Computed values

According to DFT (r2SCAN), the (331) surface of Rh2TaGa (Fm-3m) has a specific surface energy of 1.7 J/m^2. According to hybrid DFT (HSE06), monoclinic Bi3AsS6 (P21/m) has a calculated bandgap of 1.1 eV. At the hybrid DFT (HSE06) level, orthorhombic Cs2Li3GaO4 (Ibam) shows a calculated bandgap of 5.5 eV. According to DFT (r2SCAN), monoclinic LiAgGa2S4 (Pc) has a volumetric mass density of 3.81 g/cm^3, a decomposition energy (negative if stable) of 0 meV/atom and a cohesive energy of 3.64 eV per atom. According to PET-MAD, on structures that it relaxed and DFT didn't, the tetragonal Mn2FeAl3(1 0 3) surface (P4/mmm) (remark: on (103), N next to Al, H to Al and Fe) has a MLIP activation barrier Ea for NH3 dissociation from the gas phase at MLIP-optimized geometries of 0.49 eV, a dissociation barrier of adsorbed NH3 (MLIP, on MLIP-relaxed structures) of 1.04 eV and a transition-state energy ETS for dissociative adsorption of NH3 (ML force field for both relaxation and energies) of 0.494 eV. At the DFT (r2SCAN) level, orthorhombic La2Ni2Ag (Cmmm) shows a K0 of 64 GPa. At the r2SCAN+rVV10 level, a neutral Ag vacancy in AgScSeS (R3m) (Ag-rich) shows an E_f of 0.6 eV. According to r2SCAN+rVV10, interstitial Zn in Hg2CdTe2S (Cmc21) (remark: with one Hg atom pushed out of its site) has a single-Zn insertion potential of -0.19 V and a partial atomic volume of a single added Zn atom of 7.5 Å³. At the the study of doping limits (r2SCAN, against HSE06's band edges) level, zinc-blende AlP shows a p-type Fermi-level pinning energy above the valence-band maximum of -0.06 eV and an EC − EF at the n-type doping limit of -1.05 eV. According to DFT (r2SCAN), MgBeSi2As4 (I-4) has a volumetric mass density of 3.82 g/cm^3, a decomposition energy (negative if stable) of 47 meV/atom and a cohesive energy of 3.60 eV per atom. At the DFT (r2SCAN) level, TlBiS2 (P-1) (no spin) shows an E_f of -0.4 eV per atom. According to evGW0 from r2SCAN, NaYTe2 (R-3m) has a smallest direct gap from eigenvalue self-consistent GW0 of 3.70 eV. According to DFT (r2SCAN), monoclinic Hf15RuGe16 (Cm) has a total magnetic moment per atom of 0.0 μB per atom. According to TDDFT on the F centre (PBE0, in an embedded cluster), orthorhombic K3OCl (Pnma) has a mean F-band absorption energy E_abs from time-dependent DFT of 2.20 eV, a lowest F-center absorption energy (TDDFT) of 2.128 eV and a F-band splitting from TDDFT of 0.14 eV. According to RPBE, tetragonal Pr2CoAl4Si2 (I4/mmm) (compare: mixture) (remark: 4f levels left out) has a V_RPBE of 19.79 Å³ per atom and an energy of formation E_f at the RPBE level of -0.563 eV per atom. At the DFT (r2SCAN) level, monoclinic BiIn24As7O56 (C2) shows an E_f of -1.7 eV per atom. At the r2SCAN+rVV10 level, orthorhombic Ce2Ni2Zn (Immm) shows a volumetric mass density of 8.42 g/cm^3, a decomposition energy (negative if stable) of 90 meV/atom, a cohesive energy of 4.34 eV per atom and a total density of states (TDOS) at EF of 1.20 per eV per atom. At the DFT (r2SCAN) level, rhombohedral Ca2Zn12Al5 (R-3m) shows a volumetric mass density of 5.34 g/cm^3, a decomposition energy (negative if stable) of 32 meV/atom, a cohesive energy of 2.28 eV per atom and a total density of states (TDOS) at EF of 0.23 per eV per atom. At the the study of a defect (r2SCAN, against HSE06's band edges) level, an interstitial vanadium atom in tetragonal Cd2GeSiP4 (I-4) shows a ΔEf of the defect at midgap under optimal growth conditions for its formation of 3.49 eV and a midgap interstitial formation energy E_form relative to the elemental phase of 1.98 eV. At the r2SCAN+rVV10 level, orthorhombic YGa (Cmcm) shows a volumetric mass density of 5.57 g/cm^3, a decomposition energy (negative if stable) of -33 meV/atom, a cohesive energy of 4.46 eV per atom and a total density of states (TDOS) at EF of 0.53 per eV per atom. Experiment gives LuTe (Fm-3m) a volume of 26.48 Å³/atom (diffraction). According to r2SCAN+rVV10, rock-salt LuTe (Fm-3m) has a V/N of 27 Å³ per atom. According to DFT (r2SCAN), triclinic Cu2InAlSe3S (P1) has a volumetric mass density of 5.04 g/cm^3, a decomposition energy (negative if stable) of 25 meV/atom and a cohesive energy of 3.73 eV per atom. At the DFT (r2SCAN) level, monoclinic CrRh5 (C2/m) shows a V/N of 14 Å³ per atom. At the r2SCAN+rVV10 level, orthorhombic K2InBi (Pbcm) shows a K0 of 18 GPa.